At the MS2 level, AgHg [Pm-3m] shows a mean atomic volume of 18.8 Å^3/atom.

At the PBEsol level, Li2CoCl4 [Cmmm] shows a frequency of the lowest Γ-point optical mode (negative values denote imaginary frequencies) of 88.32 1/cm.

At the SevenNet-l3i5 (machine-learned potential) level, Ba2HfVO6 [P4/mmm] shows a mean atomic volume of 14.0 Å^3/atom.

At the PBE level, LiInO2 [P4/nmm] shows a CBM effective mass of 0.43 m₀.

According to PBE, HgS [P63mc] has a frequency of the lowest Γ-point optical mode (negative values denote imaginary frequencies) of 18.02 1/cm.

According to LDA, Al3P2As [P3m1] has a CBM effective mass of 0.32 m₀.

According to r2SCAN, LaMnO3 [R-3c] (spin-polarized, FM) has a magnetic moment per atom of 0.80 μB per atom.

At the vdW-DF-cx level, body-centered tetragonal ZnO (+3% (001) biaxial strain) shows a m_h* (harmonic average over directions) of 0.421 m₀, a strain-induced change in total energy of 9.155 meV per atom and a mean in-plane stress (negative in compression) of 3.728 GPa. When unstrained ZnO (wurtzite, P63mc) is measured, the hole mass is 0.58 m_e.

At the r2SCAN level, Mn2NiV6O18 [P-1] shows a magnetic moment per atom of 0.44 μB per atom.

According to PBE, Cu3NbSe3S [R3m] (-1% (11-20) biaxial strain) has a m_h* (harmonic average over directions) of 0.630 m₀, a strain-induced change in total energy of 1.132 meV per atom and a mean in-plane stress (negative in compression) of -0.719 GPa.

At the LDA level, InAl2N3 [Immm] shows a mean atomic volume of 9.7 Å^3/atom.

At the r2SCAN level, CoNi2Si [Fm-3m] shows a magnetic moment per atom of 0.47 μB per atom.

According to GW (G₀W₀@PBE), In2SeS [P-6m2] has a calculated band gap E_g of 1.14 eV.

At the PBEsol level, L10 FePt shows a B_0 of 234 GPa. When FePt (L1_0 tetragonal, P4/mmm) is measured, the bulk modulus is 231 GPa (300 K, high-pressure synchrotron powder XRD).

According to PBE, BaCo6As4 [P-6m2] has a mean atomic volume of 14.2 Å^3/atom.

According to HSE06@PBE, Ca4PSbO [I4mm] has a calculated band gap E_g of 2.01 eV.

According to optB88-vdW, Li3In2 [R-3m] has a mean atomic volume of 19.1 Å^3/atom. Experimentally, it has a volume of 19.18 Å³/atom (diffraction).

At the HSE06@PBE level, Cd2ZnS3 [I-4m2] (+3% uniaxial strain along [100]) shows a calculated band gap E_g of 2.20 eV.

At the PBE+U level, LiPtVO4 [Imma] shows a calculated lowest unoccupied minus highest occupied band energy on the Brillouin-zone sampling grid (can exceed the band gap, 0 if smaller than 0.1 eV) of 1.47 eV.

At the MEAM (force field) level, epsilon-Fe (remark: without LO-TO splitting) shows a highest Γ-point phonon frequency of 257 1/cm.

According to PBE+D3(BJ), BiSb [P6_3/mmc] (remark: doubtful) has an average DOS within approximately ±0.2 eV of the Fermi level of 0.452 states/eV per atom.

According to PET-OMat-S (machine-learned potential), HfTi2 [C2/m] (-1.2% [001] uniaxial strain) has a mean atomic volume of 19.0 Å^3/atom.

At the PBEsol level, YFe4Al8 [I4/mmm] (+1.6% (001) biaxial strain) shows an average DOS within approximately ±0.4 eV of the Fermi level of 0.570 states/eV per atom, an electron spin polarization in an energy window around E_F of -29.63 %, a maximum atom-resolved spin moment of 1.441 μ_B, a strain-induced change in total energy of 6.657 meV per atom and a mean in-plane stress (negative in compression) of 4.671 GPa.

According to PBEsol, a sheet of PtSSe (-0.8% biaxial strain in its plane) has a frequency of the lowest Γ-point optical mode (negative values denote imaginary frequencies) of 208.9 1/cm.

According to PBEsol, BaPbSn2O6 [Amm2] has a frequency of the lowest Γ-point optical mode (negative values denote imaginary frequencies) of -34.91 1/cm.

At the PET-OMat-S (machine-learned potential) level, CoPO4 [P3_121] shows a mean atomic volume of 14.2 Å^3/atom.

At the r2SCAN level, NiSc2SnO6 [P-6m2] (remark: doubtful: it includes the strain energy of another functional's geometry) shows an E_form of -2.51 eV atom⁻¹.

According to PBEsol, a sheet of VNBr (lattice fixed to that of NbNBr) has a calculated band gap E_g of 0.00 eV.

At the PBEsol level, GaBP2 [P3m1] shows a B_0 of 112 GPa.

According to PBEsol, InGaAl2O6 [R3] (+3% uniaxial strain along [11-20], other dimensions held) has a CBM effective mass of 0.29 m₀.

According to AM05, MgBi2TiS6 [R3] has a calculated smallest valence-to-conduction band gap at the same k-point of 0.882 eV.

At the rVV10 level, ordered Ge0.5Si0.5P [P3m1] shows a CBM effective mass of 0.36 m₀.